Within MEAM (force field), 4H-Cu (P63/mmc) is found to have an energy relative to the face-centred cubic (fcc) structure of 3.73 meV per atom.
NiAs-type barium oxide (-1% biaxial strain in the (10-10) plane) was studied in r2SCAN (remark: without LO-TO splitting), where its highest phonon wavenumber at q = 0 (without LO–TO splitting) equals 438 1/cm. When unstrained BaO (Fm-3m) is measured, the highest zone-centre phonon is 146 cm⁻¹ (infrared TO mode).
rhombohedral zirconium(IV) nitride (Zr3N4) (R-3m) (+1.6% biaxial strain in the (0001) plane, other dimensions held) was studied in GW (G₀W₀@HSE06), where its calculated min. direct gap equals 1.835 eV. When unstrained Zr3N4 (cubic (c-Zr3N4), I-43d) is measured, the band gap is 1.6 eV.
AgInSe2 (C2/m) was studied in PET-OMAD-S (machine-learned potential), where its average volume per atom equals 22 Å³ per atom. Experimentally, AgInSe2 (I-42d) has a volume of 27.27 Å³/atom (diffraction).
tetragonal BaYSe2F (P4/mmm) (-1% biaxial strain in the (001) plane) was studied in PBEsol, where its average volume per atom equals 26 Å³ per atom.
tetragonal copper monotelluride (CuTe) (P42/mnm) was studied in r2SCAN, where its mass density equals 6.303 g/cc, its ⟨dNN⟩ equals 2.535 Å, its unit-cell edge length a equals 6.844 Å, its c equals 4.301 Å and its avg. NN distance at the Cu site (4 neighbors) equals 2.538 Å. When CuTe (orthorhombic, Pmmn) is measured, the density is 7.09 g/cm³ (298 K).
Within PBEsol+DMFT, hexagonal HfMoSe2Te2 (P-6m2) is found to have a largest lasting magnetic moment of any d shell in the paramagnetic regime of 0.109 Bohr magnetons, a maximum short-time (τ = 0) d-shell moment of 1.820 Bohr magnetons and a quasiparticle mass enhancement factor m*/mb of 1.055.
Within non-SCC DFTB (tight binding), beta-cristobalite SiO2 (I-42d) is found to have a softest optical mode frequency at q = 0 (negative if unstable) of 135.0 1/cm.